Mo₃WO₁₂ in Cm, #8, (001)-plane biaxial strain: +2.4% | r2SCAN | calculated band gap 1.96 eV
Ruddlesden–Popper Sr3Ti2O7 in I4/mmm | optB86b-vdW | calculated band gap 1.93 eV [experiment: band gap 3.44 eV (powder, 295 K, diffuse reflectance)]
SrMg₂O₃ in Immm, #71 | DD-r²SCANH | calculated band gap 6.40 eV
cubic cadmium(II) sulfide in F4̄3m, #216 | SOGGA11-X | calculated band gap 3.88 eV [experiment: band gap 2.4 eV (zincblende, 300 K, direct)]
FrInS2 in C2/c | HSE06 (remark: doubtful: it relaxed to a cell whose proportions differ from the given one's by over 8%) | calculated band gap 3.38 eV
BaSrBi₂O₂S₃ in Cm, #8 | LDA | calculated band gap 1.43 eV
In₂GaP₃ in Cmc2₁, #36 | HSEsol | calculated band gap 1.58 eV
Pd₄S (tetrapalladium sulfide) in P4̄2₁c, #114 | TASK | calculated band gap 0.00 eV
Ba₂SrInC in P4/mmm, #123 | PBEsol | calculated band gap 0.00 eV
TiMoSi₂ in Pmm2, #25 | MGGAC | calculated band gap 0.00 eV
Mg₂Sc₂MoWO₈ in C2/m, #12, uniaxial [010] strain of -0.75% | HSE06 (remark: not the ground state) | calculated band gap 1.85 eV
SrSn₄Se₅ in Immm, #71 | HSE06 | calculated band gap 0.48 eV